Simulation summary

1. GaAl2NP2 (P3m1, No. 156), -2.25% (0001) biaxial strain: PET-MAD-S 1.6 (machine-learned potential) volume 16 Å³/atom
2. germanium carbide (GeC) (R-3m, No. 166), +2.4% axial strain in the [0001] direction: GFN1-xTB (tight binding) volume 13 Å³/atom
3. rock-salt ZrN (Fm-3m): PW91 volume 12 Å³/atom; vs measured: volume = 11.99 Å³/atom (diffraction)
4. rocksaline MgMoN2, +1% (0001) biaxial strain: PBEsol volume 10 Å³/atom; vs measured: unstrained MgMoN2 (P63/mmc): volume = 9.68 Å³/atom (298 K, diffraction)
5. AlB2-type titanium diboride: PBE volume 9 Å³/atom; vs measured: volume = 8.55 Å³/atom (diffraction)
6. Ta3MoC2 (P3m1, No. 156): RPBE volume 14 Å³/atom
7. Ba2Mg4BiAs3 (Cm): LDA volume 27 Å³/atom
8. rock salt lanthanum monosulphide (Fm-3m, No. 225), +1% (001) biaxial strain: r²SCAN volume 26 Å³/atom; vs measured: unstrained LaS (Fm-3m): volume = 25.08 Å³/atom (diffraction)
9. Ag2CuAl (I-4m2, No. 119): PBE volume 16 Å³/atom
10. HfAu2Al (Fm-3m, No. 225): LDA volume 17 Å³/atom
11. W2Al3 (I4/mmm, No. 139): PBEsol volume 15 Å³/atom
12. strontium hydride chloride (SrHCl) (P4/nmm, No. 129): rev-vdW-DF2 volume 20 Å³/atom; vs measured: volume = 19.55 Å³/atom (diffraction)
13. Cd2SSe (P3m1): Stillinger-Weber (force field) volume 26 Å³/atom
14. NaCl-type yttrium monosulphide, +1% axial strain in the [110] direction: PBE volume 21 Å³/atom; vs measured: unstrained YS (Fm-3m): volume = 20.65 Å³/atom (diffraction)
15. SrMg2Sb2 (P-3m1, No. 164): PET-OMAD-S (machine-learned potential) volume 30 Å³/atom; vs measured: volume = 29.96 Å³/atom (diffraction)
16. LiAuSn (P63/mmc, No. 194): MACE-MPA-0 (machine-learned potential) volume 20 Å³/atom; vs measured: volume = 19.01 Å³/atom (diffraction)